Calculated properties

Within vdW-DF-cx, NbSnPtS6 (Cm) (-0.8% biaxial strain in the (010) plane) is found to have a density of states within about 0.2 eV of the Fermi level of 0.416 states/eV per atom.
monoclinic Ru3Ga4 (C2/m) (-0.5% biaxial strain in the (100) plane) was studied in DFT (PBEsol), where its density of states within about 0.2 eV of the Fermi level equals 0.747 states/eV per atom, its energy relative to the unstrained cell equals 0.291 meV/atom and its mean in-plane stress, positive in tension equals -0.658 GPa.
Within DFT (PBEsol), orthorhombic NbHfSiGe (Pmmm) (at 10 GPa) is found to have a density of states within about 0.2 eV of the Fermi level of 0.392 states/eV per atom.
Within DFT (PBEsol), monoclinic Fe2CoPt (P2/m) (on the lattice of Fe2CoNi) is found to have a density of states within about 0.2 eV of the Fermi level of 1.046 states/eV per atom, a mean Fermi velocity of 2.751 10⁵ m/s, a spin polarisation near the Fermi level of -40.75 % and a largest spin moment on one atom of 2.494 μB.
tetragonal IrCoAl2 (P4/mmm) (-1% uniaxial strain along [110]) was studied in DFT (PBE), where its density of states within about 0.2 eV of the Fermi level equals 0.260 states/eV per atom, its mean Fermi velocity equals 4.812 10⁵ m/s, its spin polarisation near the Fermi level equals 33.79 % and its largest spin moment on one atom equals 0.370 μB.
Within DFT (PBE), tetragonal BaSrRuO4 (I4mm) is found to have a density of states within about 0.2 eV of the Fermi level of 0.492 states/eV per atom and a spin polarisation near the Fermi level of 13.10 %.
Within DFT (PBE), hexagonal Ru2Si (P6_3/mmc) (at 3 GPa) is found to have a density of states within about 0.2 eV of the Fermi level of 1.299 states/eV per atom, a spin polarisation near the Fermi level of -10.02 % and a largest spin moment on one atom of 0.351 μB.
Within DFT (PBE), alpha-titanium (P6_3/mmc) (+0.5% biaxial strain in the (0001) plane) is found to have a density of states within about 0.2 eV of the Fermi level of 1.095 states/eV per atom, a mean Fermi velocity of 2.712 10⁵ m/s, an energy relative to the unstrained cell of 0.473 meV/atom and a mean in-plane stress, positive in tension of 0.935 GPa.
trigonal TaWGe (P3m1) was studied in DFT (PBE), where its density of states within about 0.2 eV of the Fermi level equals 0.576 states/eV per atom, its mean Fermi velocity equals 4.497 10⁵ m/s, its Drude plasma energy (mean over directions) equals 4.390 eV, its Drude plasma energy (in the basal plane) equals 4.391 eV, its Drude plasma energy (along c) equals 4.388 eV and its resistivity times mean free path, ρλ (mean over directions) equals 13.67 10⁻¹⁶ Ω m².
cubic KLaSnRuO6 (F-43m) was studied in r2SCAN meta-GGA, where its density of states within about 0.2 eV of the Fermi level equals 0.413 states/eV per atom, its spin polarisation near the Fermi level equals -99.74 % and its largest spin moment on one atom equals 1.408 μB.
monoclinic In3AuSn (Cm) (-2.4% biaxial strain in the (001) plane) was studied in DFT (PBEsol), where its density of states within about 0.2 eV of the Fermi level equals 0.385 states/eV per atom and its mean in-plane stress, positive in tension equals -0.900 GPa.
hexagonal TiMoN2 (P6_3/mmc) (-2% biaxial strain in the (0001) plane) was studied in PBE+rVV10L, where its density of states within about 0.2 eV of the Fermi level equals 0.330 states/eV per atom.
Within vdW-DF-cx, δ-niobium(III) nitride (on the lattice of ZrN) is found to have a density of states within about 0.2 eV of the Fermi level of 0.547 states/eV per atom, a mean Fermi velocity of 7.403 10⁵ m/s, a shear modulus (Hill average) of 96.60 GPa, a Young's modulus (Hill average) of 248.9 GPa, an elastic constant C11 of 410.6 GPa and an elastic constant C12 of 88.68 GPa. In the lab, unstrained NbN (Fm-3m) shows a shear modulus of 165 GPa (Voigt average of elastic constants measured by neutron scattering), a C11 of 608 GPa (295 K, neutron scattering) and a C12 of 134 GPa (295 K, neutron scattering). In the lab, unstrained NbN (cubic, Fm-3m) shows a Young's modulus of 360 GPa (298 K).
hexagonal NbMoAs2 (P-6m2) was studied in r2SCAN meta-GGA, where its density of states within about 0.2 eV of the Fermi level equals 0.653 states/eV per atom.
Within rev-vdW-DF2, tetragonal Hf4N3 (I4/mmm) is found to have a density of states within about 0.2 eV of the Fermi level of 0.441 states/eV per atom.
Within r2SCAN meta-GGA, orthorhombic NbRuIrCo (Pmmm) is found to have a density of states within about 0.2 eV of the Fermi level of 0.797 states/eV per atom and a mean Fermi velocity of 4.168 10⁵ m/s.